Calculated properties

DFT-PBEsol predicts that CuZr (Pm-3m) has a mean atomic volume of 16.8 Å³ per atom.
PET-OMAD-S (machine-learned potential) predicts that fluorite-type CoSi2 (Fm-3m) (-1.5% biaxial strain in the (001) plane) has a mean atomic volume of 12.3 Å³ per atom. As measured, unstrained CoSi2 (Fm-3m) has a volume of 12.87 Å³/atom (diffraction).
MACE-MPA-0 (machine-learned potential) gives Cd3Cs2N2Se (P6/mmm) a mean atomic volume of 36.0 Å³ per atom.
PET-MAD-S 1.6 (machine-learned potential) predicts that Al8CuMo2Ni (P4/mmm) (-1.2% isotropic strain within the (100) plane) has a mean atomic volume of 17.0 Å³ per atom.
PBE+D3(BJ) predicts that Ag2MnSiO4 (P-3m1) (+1.5% biaxial strain in the (0001) plane) has a mean atomic volume of 13.1 Å³ per atom.
DFT-r2SCAN gives CNZr3 (R-3) (+1.6% uniaxial deformation along [0001]) a mean atomic volume of 15.1 Å³ per atom.
optB88-vdW predicts that Au2Mn (I4/mmm) has a mean atomic volume of 17.0 Å³ per atom.
DFT-PBEsol gives AlGaO3 (R3) a mean atomic volume of 9.6 Å³ per atom.
DFT (LDA) predicts that rock-salt PbSe (Fm-3m) has a mean atomic volume of 27.4 Å³ per atom. When PbSe (Fm-3m) is measured, the volume is 28.67 Å³/atom (298 K, diffraction).
DFT-PBEsol predicts that 4H-zinc(II) selenide has a mean atomic volume of 22.5 Å³ per atom. Experimentally, ZnSe (F-43m) has a volume of 22.55 Å³/atom (diffraction).
DFT-PBE predicts that Ni4Ta4Ge7 (I4/mmm) has a mean atomic volume of 14.5 Å³ per atom.
DFT-r2SCAN predicts that GeO4Ti (P6_3mc) has a mean atomic volume of 22.7 Å³ per atom.
DFT (LDA) gives ordered In0.25Ga0.75Te0.25Se0.75 (P3m1) (external pressure of 3 GPa) a mean atomic volume of 23.9 Å³ per atom.
DFT-PBE predicts that In2GaAl2Sb5 (R3m) (+1% uniaxial strain along [1-100]) has a mean atomic volume of 32.8 Å³ per atom.
DFT-PBEsol predicts that O6RuSnSr2 (I4/m) has a mean atomic volume of 12.7 Å³ per atom.
PBE+D3(BJ) gives SnPtS4 (P2/m) (+1% biaxial strain in the (100) plane) a mean atomic volume of 20.1 Å³ per atom.
SevenNet-0 (machine-learned potential) predicts that CLuRu3 (Pm-3m) has a mean atomic volume of 14.1 Å³ per atom.
DFT-PBEsol gives ordered LaTa0.5Nb0.5O4 (P2) a mean atomic volume of 13.5 Å³ per atom.
PBEsol+D3(BJ) gives InAl3O6 (R3) (+2% biaxial strain in the (0001) plane) a mean atomic volume of 9.7 Å³ per atom.
DFT (LDA) predicts that AlO6Sc3 (R-3) has a mean atomic volume of 10.5 Å³ per atom.
DFT-PBE gives EuN2Sn (P3m1) a mean atomic volume of 18.4 Å³ per atom.
PET-OMat-S+D3(BJ) (machine-learned potential) predicts that tausonite (strontium titanium oxide) (+2% uniaxial deformation along [110]) has a mean atomic volume of 12.1 Å³ per atom. In the lab, unstrained SrTiO3 (Pm-3m) shows a volume of 11.91 Å³/atom (diffraction).
PET-MAD-S 1.6 (machine-learned potential) predicts that ordered CdAl0.5In1.5O4 (R-3m) (+3.6% isotropic strain within the (0001) plane) has a mean atomic volume of 13.5 Å³ per atom.
DFT-PBE gives CsH6KO6Sn (R3) (+2% isotropic strain within the (0001) plane) a mean atomic volume of 12.4 Å³ per atom.
DFT-PBE gives CNTaZr (R3m) a mean atomic volume of 11.8 Å³ per atom.
GFN1-xTB (tight binding) predicts that Ge5Si7 (Pmm2) has a mean atomic volume of 22.9 Å³ per atom.
PW91 predicts that HgZnSe2 (P3m1) has a mean atomic volume of 27.4 Å³ per atom.
rigid-ion Morse (force field) gives aluminium oxide (Al2O3) (R3m) (external pressure of 7.5 GPa) a mean atomic volume of 8.5 Å³ per atom. Experiment gives Al2O3 (R-3c) at ambient pressure a volume of 8.50 Å³/atom (diffraction).
DFT-PBEsol predicts that ordered Cd0.5Zn0.5Se0.75Te0.25 (Cm) (-4.5% isotropic strain within the (001) plane) has a mean atomic volume of 25.2 Å³ per atom.
DFT-PBEsol gives Heusler AlFe2Mn (remark: not the ground state) a mean atomic volume of 11.0 Å³ per atom.
rev-vdW-DF2 gives CGeSnTa (P3m1) a mean atomic volume of 19.1 Å³ per atom.
DFT-PBE predicts that CoSi (F-43m) has a mean atomic volume of 16.4 Å³ per atom.